According to a learned potential, on a structure that the potential relaxed and DFT didn't, ReOsSi3 (space group I4mm, #107) has a volume of the MLFF-optimized structure without DFT optimization of 12.99 Å³ per atom, a MLIP formation energy (MLIP-relaxed structure, no DFT relaxation) of -0.196 eV per atom and a ML-potential decomposition energy (negative if stable, structure relaxed by the potential and not by DFT) of 192 meV/atom. According to r2SCAN+rVV10, Sr2PCl (space group Fd-3m) has a calculated bandgap of 1.56 eV. At the Tsu-Esaki tunnelling with the PBEsol/HSE06 barrier and PBEsol band mass level, the HfN-gated stack (high-k: 2.4 nm HfO2, IL: 0.5 nm SiO2) with the O plane co-doped with 2 C and 1 N shows a common logarithm of the gate leakage current per unit area of -4.85 A/cm². According to r2SCAN+rVV10, SnSiO4 (space group Cmcm, #63) has a conduction-band density of states effective mass of 0.34 m₀, an electron effective mass in the lightest direction of 0.33 m₀, a largest principal value of the conduction-band effective mass tensor of 0.38 m₀, an energy separation to the next conduction band at the CBM of 3.98 eV, a hole density-of-states effective mass of 1.96 m₀ and an effective hole mass m_h* along the direction of smallest mass of 0.84 m₀. According to r2SCAN+rVV10, Li2BaGeSe4 (space group I-42m, #121) has an atomic volume of 25.4 Å³ per atom. At the DFT-r2SCAN level, NdRhIr2B2 (space group Cmmm, #65) (remark: 4f moments left out) shows a net spin moment of 0.00 μ_B/atom. At the DFT-PBEsol level, Si in a dilute Al–Si alloy at 190 °C and +0.7 GPa (remark: positive pressure is hydrostatic tension) shows a vacancy-impurity binding energy E_B of 0.0610 eV, a solute relaxation volume (ΔV_rel) of -2.75 Å3 and an attempt frequency ν_0 of 2.34 THz. According to DFT-PBE, CrSi2 (001) (space group I4/mmm, #139) (NM calculation) has a workfunction of 4.41 eV. In the lab, CrSi2 (P6222) shows a work function of 3.9 eV (approximate mid-value of reported values). At the DFT-PBE level, H in Pd (1000 ppm vacancies, 100°C) shows a migration barrier ΔE_m of 0.251 eV and a binding energy to the trapping centre of 0.150 eV. At the RPBE harmonic vibrations level, the Au3Ni/Os(0001) slab strained by +0.5% and held at 400 °C shows a ν(M–CO) of atop CO of 442 cm^-1 and a wavenumber of the C–O stretching vibration of CO adsorbed atop of 2037 cm^-1. According to r2SCAN+rVV10, Na3YCl6 (space group R-3, #148) has a net spin moment of 0.00 μ_B/atom. According to PET-MAD, by classical dynamics at 300 K, CaMgSi2O6 (space group P-1, #2) (temperature: 1200) has a linear expansion coefficient α at 300 K from uMLIP molecular dynamics of 9.3 ppm/K. According to DFT-HSE06, YCuS2 (space group Pnma, #62) has a calculated smallest direct gap of 2.74 eV. According to r2SCAN+rVV10, PbZnF6 (space group R-3) has a largest principal effective mass of holes of 3.61 m₀, a vertical energy spacing from the valence band edge to the next band below of 0.00 eV, a minimum energy separation to the next conduction band for states near the CBM of 5.00 eV and a minimum splitting between the top two valence bands near the VBM of 0.00 eV. According to DFT-r2SCAN, CrB-type ZrAl has a mass density of 5.00 g/cm^3, an energy relative to the most stable decomposition products of 22 meV/atom, an atomization energy per atom of 5.16 eV per atom and a N(E_F) of 0.58 per eV per atom. As measured, it has a density of 5.02 g/cm³ (X-ray density, Guinier X-ray diffraction). At the DFT-r2SCAN level, TmScBC2 (space group I4mm, #107) (remark: 4f moments left out) shows a net spin moment of 0.00 μ_B/atom. According to DFT-r2SCAN, Ni11Bi3As10 (space group R-3m, #166) has a mass density of 8.69 g/cm^3, an energy relative to the most stable decomposition products of 38 meV/atom, an atomization energy per atom of 3.84 eV per atom and a N(E_F) of 0.49 per eV per atom. According to DFT-r2SCAN, the (010) surface of LaPt (space group Cmcm) has a workfunction of 2.49 eV. At the DFT-r2SCAN level, BN: monolayer hexagonal BN with 2 O added, and 1 B and 2 N removed, structure c2a6f7 shows an energy referenced to the starting point of -2.61 eV. According to DFT-r2SCAN, Na3TaI2F6 (space group P-3, #147) has an atomic volume of 21.5 Å³ per atom. According to vdW-DF3-opt2, BiICl2 (space group C2/m, #12) has an E_form of -0.90 eV per atom. At the DFT-r2SCAN level, La2Cu2In (space group P4/mbm, #127) shows an atomic volume of 24.3 Å³ per atom. Experimentally, La2Cu2In (P4/mbm) has a volume of 24.39 Å³/atom (diffraction). According to DFT-HSE06, Li2CaGeO4 (space group I-42m, #121) has a calculated smallest direct gap of 6.23 eV. At the r2SCAN+rVV10 level, EuCd2As2 (space group P-3m1, #164) (remark: the magnetic order is undecided) shows a maximum local moment m_max of 6.85 μB, a saturation magnetisation μ_0M_s of 0.66 T, a spin polarization ratio at the Fermi energy (absolute value) of 61 % and an energy advantage of parallel spin alignment over the best alternative arrangement of 2 meV per magnetic atom. Measurements on EuCd2As2 (P-3m1) find a saturation moment per atom of 1.4 μB (trigonal layered, 4 K, magnetometry).